## ZnCoO2 (space group P3m1), P3m1 ordering, 33% unlike pairs
GGA-PBEsol results
average volume per atom: 12 Å^3/atom

## Sn2YCsO6 (space group I-42m)
MACE-MPA-0 (machine-learned potential) results
average volume per atom: 14 Å^3/atom

## NbSiC2 (space group P3m1), P3m1 ordering, 25% unlike pairs
GGA-PBE results
average volume per atom: 12 Å^3/atom

## Ni3FeGd2 (space group P63/mmc)
PBE+U results
average volume per atom: 16 Å^3/atom

## Ba3ZrNb2O9 (space group P4/mmm)
MACE-MPA-0 (machine-learned potential) results
average volume per atom: 15 Å^3/atom

## SiSn (space group P63mc)
PET-OMAD-S (machine-learned potential) results
average volume per atom: 27 Å^3/atom

## hcp Tc, under 5 GPa
SCAN results
average volume per atom: 14 Å^3/atom
measured: Tc (P63/mmc) at ambient pressure: volume = 14.30 Å³/atom (diffraction)

## B19 IrMo (space group Pmma)
GGA-PBE results
average volume per atom: 15 Å^3/atom
measured: volume = 14.64 Å³/atom (diffraction)